monoclinic AuInS$_{3}$ [C2/c], +2.4% biaxial strain in the (100) plane / PBE / theoretical minimum direct band gap 0.649 eV
tetragonal CuSiSb$_{2}$ [P4/mmm] / PBE+SOC (remark: doubtful) / density of states within about 0.2 eV of the Fermi energy 0.490 states/eV per atom / average band velocity magnitude at E$_{F}$ 9.676 10⁵ m/s
ZnTe / PBE / mean atomic volume 29.5 A^3/atom [experiment: volume = 28.08 Å³/atom (diffraction)]
tetragonal SnZnS$_{2}$ [P4mm] / rev-vdW-DF2 / formation energy -0.39 eV per atom